Computed values

| compound | space group | system | theory | remark | result | observed |
|---|---|---|---|---|---|---|
| LiYSe2 | P3m1 | - | r²SCAN | - | heat of formation -1.96 eV per atom | - |
| potassium tantalum oxide (KTaO3) | Pm-3m | input structure in space group P4mm | DSH | - | computed lowest direct band-gap energy E_dir 5.074 eV | smallest direct gap 4.35 eV (single crystal, spectroscopic ellipsometry) |
| SrPtO3 | Cmcm | - | MACE-MPA-0 (machine-learned potential) | - | lowest ω_opt(Γ) (< 0 if imaginary) 80.69 cm⁻¹ | - |
| InAlGa2N3As | Pm | - | PBEsol | - | heat of formation -0.37 eV per atom | - |
| vanadium(IV) selenide (VSe2) | Pbca | fixed HfSe2 cell | PBEsol | without LO-TO splitting | highest phonon wavenumber at q = 0 (without LO–TO splitting) 271 cm⁻¹ | - |
| NaKInGaF6 | F-43m | +1.5% shear, axes [001] and [110] | HSE06 | without LO-TO splitting | highest phonon wavenumber at q = 0 (without LO–TO splitting) 530 cm⁻¹ | - |
| Ca2MoO5 | C2 | - | r²SCAN | - | heat of formation -2.80 eV per atom | - |
| Sr2MgB2S6 | C2/m | - | PET-MAD-S 1.6 (machine-learned potential) | - | heat of formation -1.45 eV per atom | - |
| Ga5N4Sb | I-4m2 | - | optB88-vdW | - | heat of formation -0.42 eV per atom | - |
| SrAg2S2 | P-3m1 | - | SevenNet-0 (machine-learned potential) | - | bulk modulus K 56 GPa | - |
| CuPt-ordered GaAlAs2 | - | - | PBEsol | - | V/N 23.3 Å^3/atom | - |
| TiOsAl2 | F-43m | - | vdW-DF-C09 | doubtful: it includes the strain energy of another functional's geometry | heat of formation -0.51 eV per atom | - |
| MgRhZn | Amm2 | (100) biaxial strain, ε = +3% | rev-vdW-DF2 | - | electronic density of states near the Fermi level (within about 0.2 eV) 0.263 states/eV per atom | - |
| cuprous phosphide (Cu3P) | Pm-3m | - | HSE06 | - | computed VBM–CBM gap 1.44 eV | - |
| FrNiH | Cmcm | fixed FrPdH cell | r²SCAN | - | ⟨d_NN⟩ 2.150 Å; mean distance between the nickel site and the 2 closest atoms 1.601 Å | - |
| wurtzite zinc(II) sulfide | - | [11-20] axis strained uniaxially by +1.2% | M06-SX | - | computed VBM–CBM gap 3.54 eV | unstrained ZnS (2H, P63mc): band gap 3.91 eV (2 K, gap at Gamma) |